DFT results

| compound | space group | case | measured | method | remark | result |
|---|---|---|---|---|---|---|
| α-ThSi2-type lanthanum disilicide | I41/amd | - | formation enthalpy = -183 kJ/mol, or -0.633 eV/atom (298 K) | r2SCAN+rVV10 | - | formation energy -0.7 eV per atom |
| InPd | Pm-3m | - | formation enthalpy = -122.8 kJ/mol, or -0.6364 eV/atom (powder, 320 K, liquid-tin solution calorimetry) | rVV10 | - | formation energy -0.4 eV per atom |
| 1T-ZrS2 | P-3m1 | on the r2SCAN+rVV10 structure | refractive index = 3.14 (in the basal plane) | PBEsol | on the structure from r²SCAN+rVV10, of the electrons alone, at long wavelengths | refractive index 3.11; birefringence 1.01 |
| goslarite (ZnSO4·7H2O) | - | - | - | BLYP | - | lattice constant a 6.887 Å; lattice constant b 12.152 Å; lattice constant c 12.453 Å |
| cubic aluminium phosphide | - | - | - | AM05 | - | volume 21 Å³ per atom |
| TmZn | Pm-3m | - | a = 3.516 Å (CsCl type, 298 K) | r2SCAN+rVV10 | - | lattice constant a 3.471 Å |
| NiCO3 (nickel(II) carbonate) | R-3c | - | volume = 9.05 Å³/atom (diffraction) | revTPSS | - | volume 9 Å³ per atom |
| Bi12GeO20 | I23 | - | volume = 15.82 Å³/atom (diffraction) | PBEsol | - | volume 16 Å³ per atom |
| ThBa3Se7 | Imm2 | - | - | PBE0 | - | calculated band gap 2.6 eV |
| GaDy4SbS9 | Aea2 | - | volume = 21.73 Å³/atom (293 K, diffraction) | PBE | - | volume 22 Å³ per atom |
| orthorhombic zinc monoantimonide | - | - | volume = 24.41 Å³/atom (diffraction) | HSE06 | - | volume 25 Å³ per atom |
| InBiBa2S5 | Cmc21 | - | - | PBEsol | - | formation energy -1.3 eV per atom |
| C1b SnPtMn | - | - | - | r2SCAN+rVV10, corrected for spin-orbit coupling | - | formation energy -0.5 eV per atom |
| Ni3Ti-type Pd3Zr | - | - | a = 5.612, c = 9.232 Å (D0_24) | vdW-DF-cx | - | lattice constant a 5.612 Å; lattice constant c 9.221 Å |
| bcc elemental iron | - | - | volume = 11.78 Å³/atom (diffraction) | RPBE | - | volume 12 Å³ per atom |
| cubic perovskite potassium trifluoronickelate | - | - | - | revTPSS | - | volume 13 Å³ per atom |